Simulation summary

When Cs3Bi (caesium bismuthide) in Fm-3m (in the Cs3Sb lattice) is calculated with LDA, the average electron effective mass is 0.14 m0. As measured, Rh (Fm-3m) has a bulk modulus of 267 GPa (fcc, 300 K). We ran optB88-vdW on fcc metallic rhodium and found that its bulk modulus B_0 is 260 GPa. We ran MACE-MPA-0 (machine-learned potential) on BiScO2Te in I4mm and found that its V/N is 18.6 Å³/atom. Experiment gives GaP (F-43m) a volume of 20.24 Å³/atom (diffraction). We ran PET-OMAD-S (machine-learned potential) on rock-salt gallium(III) phosphide in Fm-3m and found that its V/N is 16.5 Å³/atom.